DFT results

* B4AsP3 (space group Pmn21), (010) surface: r2SCAN ionization potential (IP) 5.04 eV
* LiCaLaWO$_6$ (space group P$\bar{1}$, no. 2): HSE06 calculated E$_{gap}$ 4.72 eV
* beta′-NbRu: r2SCAN density ρ 10.19 g/cc, cohesive energy (E$_{coh}$) 6.58 eV/atom, total DOS at the Fermi energy 1.14 per eV per atom
* BaPd7ClF15 (space group Pm): r2SCAN0 formation enthalpy -1.90 eV/atom
* Zn$_4$PS$_2$Cl (space group I$\bar{4}$2m, no. 121): the study of doping limits (r2SCAN, against HSE06's band edges) p-type doping limit relative to the valence band maximum 1.13 eV, minimum of the electron and hole doping limits 1.13 eV
* Li$_3$Ba$_5$Ag$_2$Te$_5$F$_5$ (space group P$\bar{4}$m2, no. 115): HSE06 formation enthalpy -2.37 eV/atom
* Mn$_2$Ga$_5$ (space group P4/mbm, no. 127): r2SCAN (remark: the magnetic order is undecided) site magnetic moment (max.) 2.87 Bohr magnetons, net magnetization 0.58 T, unsigned degree of spin polarisation at E$_F$ 27 %, lowest energy among non-FM spin configurations, referenced to FM 1 meV per magnetic atom [experiment: ordered moment 1.777 μB (for Mn, neutron diffraction), saturation moment per atom 0.3871 μB (magnetisation measurement)]
* RbMg$_6$(BF$_4$)F$_{12}$ (space group C2/m, no. 12): r2SCAN formation enthalpy -3.65 eV/atom
* Na7Cu3HgP4 (space group P1): r2SCAN shear modulus μ 18 GPa, E-modulus 45 GPa
* Hf$_3$NiAl$_8$ (space group C2/m, no. 12): r2SCAN net spin moment 0.00 μ_B/atom
* zinc monoxide (space group Immm, no. 71): r2SCAN formation enthalpy -1.54 eV/atom [experiment: ZnO (hexagonal, P63mc): formation enthalpy -350.5 kJ/mol (298 K)]
* Na$_2$Zr$_8$N$_9$ (space group R$\bar{3}$m, no. 166): r2SCAN+rVV10 mean atomic volume 13.2 Å³ per atom
* KCa$_6$O$_6$(O$_2$) (space group P$\bar{1}$, no. 2): r2SCAN formation enthalpy -2.73 eV/atom
* Hf$_2$ZrN(021) (space group Cmmm, no. 65): r2SCAN surface energy γ 2.19 J m⁻²
* Ba$_3$Ag$_4$ (space group C2/m, no. 12): r2SCAN+rVV10 bulk modulus 26 GPa
* U$_3$Hf$_5$C$_8$ (space group C2/m, no. 12): r2SCAN density ρ 12.92 g/cc, ΔE vs. competing phases 36 meV atom⁻¹, cohesive energy (E$_{coh}$) 7.56 eV/atom, total DOS at the Fermi energy 0.43 per eV per atom
* Mn$_3$Fe$_7$Ge$_6$ (space group P$\bar{6}$2m, no. 189): r2SCAN net spin moment 1.66 μ_B/atom
* zincblende magnesium monosulfide: r2SCAN density ρ 2.06 g/cc, ΔE vs. competing phases 31 meV atom⁻¹, cohesive energy (E$_{coh}$) 3.98 eV/atom [experiment: MgS (Fm-3m): density 2.68 g/cm³ (pycnometry), cohesive energy 185 kcal/mol (six-coordinate structure)]
* TbPdTl(20$\bar{2}$1) (space group P$\bar{6}$2m, no. 189): r2SCAN surface energy γ 1.08 J m⁻²
* Ti10Si3B17 (space group Imma): r2SCAN formation enthalpy -0.97 eV/atom
* ThOs$_2$P$_2$(10$\bar{1}$0) (space group P3$_2$21, no. 154): r2SCAN (remark: may be polar) surface energy γ 1.86 J m⁻²
* LaNi$_2$Rh$_3$(10$\bar{1}$0) (space group P6/mmm, no. 191), spin polarisation off: r2SCAN surface energy γ 2.00 J m⁻²
* ThCr2Si2-type PrCo2P2: r2SCAN bulk modulus 112 GPa
* RbSr$_2$La$_2$BiCu$_3$O$_{10}$ (space group P$\bar{1}$, no. 2): r2SCAN calculated E$_{gap}$ 0.07 eV